{"formula": "FeIr₂Rh", "sg": "I4̄m2", "case": "6 GPa", "xc": "r2SCAN meta-GGA", "change in volume [%]": -1.959}
{"formula": "AgRhSe₂", "sg": "R3m", "xc": "HSE06 hybrid DFT", "computed band gap [eV]": 1.03}
{"formula": "MoSi2-type FeAl₂", "xc": "PBEsol+DMFT", "largest lasting moment of a d shell in the paramagnet [μB]": 0.070, "largest instantaneous moment of a d shell [μB]": 1.588, "mass enhancement of the quasiparticles": 1.309}
{"formula": "ordered Ba₀.₅Sr₀.₅Zn₂", "sg": "Immm", "xc": "r2SCAN+rVV10", "energy of formation [eV/atom]": -0.20}
{"formula": "beta-cristobalite-type GeO₂", "sg": "I4̄2d", "xc": "HSE06 hybrid DFT", "volume [Å³/atom]": 16.6, "experiment": "GeO2 (P42/mnm): volume 9.23 Å³/atom (diffraction)"}
{"formula": "AlGa2PAs2", "sg": "I-4m2", "case": "+2% uniaxial strain along [100]", "xc": "DFT (PBEsol)", "energy relative to the unstrained cell [meV/atom]": 3.096, "uniaxial stress, positive in tension [GPa]": 2.246}
{"formula": "NbP", "sg": "R3m", "case": "same cell size and shape as ZrP", "xc": "r2SCAN meta-GGA", "density of states within about 0.2 eV of the Fermi level [states/eV per atom]": 0.957, "mean Fermi velocity [10⁵ m/s]": 3.504, "Drude plasma energy (mean over directions) [eV]": 4.436, "Drude plasma energy (in the basal plane) [eV]": 4.209, "Drude plasma energy (along c) [eV]": 4.859, "resistivity times mean free path, ρλ (mean over directions) [10⁻¹⁶ Ω m²]": 9.742}
{"formula": "Ge₃Al₅", "sg": "Cmmm", "xc": "SCAN", "energy of formation [eV/atom]": 0.10}
{"formula": "CaCo₂Si₂", "sg": "I4/mmm", "case": "+3% strain along [110], no Poisson relaxation", "xc": "BEEF-vdW", "density of states within about 0.2 eV of the Fermi level [states/eV per atom]": 0.536, "energy relative to the unstrained cell [meV/atom]": 9.538, "uniaxial stress, positive in tension [GPa]": 6.364}
{"formula": "Zr6HfAl", "sg": "P-6m2", "case": "on the lattice of Ti6HfAl", "xc": "TM", "computed band gap [eV]": 0.00}
{"formula": "ordered Ge₀.₅Si₂.₅C", "sg": "Amm2", "case": "1.5 GPa", "xc": "MACE-MPA-0 (machine-learned potential)", "remark": "doubtful: it relaxed to a cell whose proportions differ from the given one's by over 8%", "lowest optical phonon at the zone centre (negative if imaginary) [cm⁻¹]": 109.7}
{"formula": "CaRuO₄", "sg": "I4₁/a", "xc": "MS-PBEl", "net moment [μB/atom]": 0.00}
{"formula": "PtCu₂Al", "sg": "P2/m", "xc": "r2SCAN meta-GGA", "volume [Å³/atom]": 13.2}
{"formula": "SnTi2S6", "sg": "C2/m", "xc": "r2SCAN+rVV10", "energy of formation [eV/atom]": -1.22}
{"formula": "Ba₂Mn₂FeCoP₄", "sg": "C222", "xc": "r2SCAN meta-GGA", "lattice constant a [Å]": 5.397, "lattice constant b [Å]": 12.35, "lattice constant c [Å]": 5.398, "density [g/cm³]": 5.755, "mean distance to the nearest neighbour [Å]": 2.425, "shortest distance from Co to its first shell of neighbours [Å]": 2.209}
{"formula": "HfNb₂C₂", "sg": "C2/m", "xc": "optB88-vdW", "density of states within about 0.4 eV of the Fermi level [states/eV per atom]": 0.354}